DFT results

Formula, Space group, System, observed, Functional, Remark, Result
HfNbC2, P4/mmm, -, -, MACE-MPA-0 (machine-learned potential), -, elastic stiffness constant C44 169.3 GPa; Hill-averaged Poisson ratio 0.231; v_L (polycrystal) 7.418 km s⁻¹; transverse wave speed c_T in a polycrystalline solid 4.386 km s⁻¹; Θ_D (elastic) 632.3 K
β-NaS, P63/mmc, -, -, GW (G0W0 from PBEsol), -, calculated E_g 2.85 eV
cubic barium stannate, -, -, volume = 13.87 Å³/atom (diffraction), DFT-PBE, -, cell volume per atom 14.7 Å³ per atom
Cu5MgO6, P3m1, -, -, DFT-PBE, -, electronic DOS in a window of about ±0.4 eV centered on the Fermi energy 0.959 states/eV per atom; spin polarization near the Fermi level -14.46 %; largest atomic spin magnetic moment 0.366 μB
tantalum disulfide, -, atomically thin sheet, -, PET-OMat-S (machine-learned potential), -, lowest zone-center optical phonon frequency (negative if imaginary) 197.0 1/cm
AgCsF2, P4/mmm, -, -, r²SCAN+D3(BJ), -, harmonic average of the effective mass of holes over crystal directions 1.819 mₑ
NbMo3S8, Imm2, -, -, r²SCAN+rVV10, doubtful, electronic DOS in a window of about ±0.4 eV centered on the Fermi energy 0.226 states/eV per atom
α-Ti, P63/mmc, -, -, WC, -, electronic DOS in a window of about ±0.2 eV centered on the Fermi energy 1.059 states/eV per atom
TlSe-type GaInSe2, -, +1.5% isotropic strain within the (110) plane, -, DFT-PBEsol, -, E(ε) − E(0) 2.269 meV per atom; mean in-plane stress σ_∥ (positive = tensile) 1.024 GPa
Mg4SeTe3, P3m1, -0.5% biaxial strain in the (0001) plane, -, DFT (LDA), -, calculated E_g 1.63 eV
AuNaH2O2, Pm, external pressure of 4 GPa, -, DFT-PBEsol, -, electronic DOS in a window of about ±0.2 eV centered on the Fermi energy 0.116 states/eV per atom
Ge4SSe3, Pm, -, -, DFT (LDA), -, harmonic average of the effective mass of holes over crystal directions 0.566 mₑ
Al2W3Hf3C4, P3m1, -, -, DFT-PBEsol, -, cell volume per atom 13.4 Å³ per atom
Ni2PdPtSi4, Pm, "+2% biaxial strain in (100), no Poisson relaxation", -, DFT-PBE, -, ⟨d_NN⟩ 2.367 Å; minimum distance from Pt to its nearest neighbors 2.420 Å; maximum first-shell Pt–neighbour separation r_max 2.901 Å
cubic tin(II) telluride, -, -, "shear modulus = 20.8 GPa (isotropic average of measured elastic constants), Young's modulus = 51.2 GPa (ultrasonic pulse echo), C11 = 112.5 GPa (298 K), C12 = 2.1 GPa (298 K), C44 = 11.72 GPa (298 K), Poisson's ratio = 0.3 (ultrasonic pulse echo)", DFT-PBEsol, -, G_VRH 31.24 GPa; Young's modulus E in the Hill approximation 76.98 GPa; elastic stiffness constant C11 139.0 GPa; elastic stiffness constant C12 2.30 GPa; elastic stiffness constant C44 17.35 GPa; Hill-averaged Poisson ratio 0.232
B4PN3, P-43m, -, -, PET-MAD-S 1.6 (machine-learned potential), -, cell volume per atom 7.4 Å³ per atom
Sn2S3Se, P3m1, -, -, HSEsol, -, calculated smallest valence-to-conduction band gap at the same k-point 1.970 eV
CuY2SnS6, P-6m2, -, -, PW91, doubtful: it includes the strain energy of another functional's geometry, heat of formation -1.05 eV/atom
Sr3Ru2SnO9, P4/mmm, -2% biaxial strain in the (110) plane, -, DFT-PBE, -, net magnetization 0.27 μ_B/atom
GaIn5Te2Se4, -, "atomically thin sheet, ε_biax = +3% in plane", -, revPBE, doubtful, VBM depth below vacuum 5.44 eV
KH2N, I-4, -, KH2N (P21/m): volume = 13.86 Å³/atom (diffraction), DFT-PBEsol, -, cell volume per atom 19.2 Å³ per atom
Al3GaP4, Pmm2, -, -, DFT-r2SCAN, -, density 2.881 g cm⁻³; ⟨d_NN⟩ 2.328 Å; length of lattice vector a 4.037 Å; cell length b 5.611 Å; lattice constant c 6.985 Å; average distance from the P site to its 5 nearest neighbors 2.520 Å
Al3N2Sb, P3m1, -, -, DFT-PBEsol, -, heat of formation -0.81 eV/atom
Ge7Sn, Cm, -, -, GFN1-xTB (tight binding), -, incompressibility 68 GPa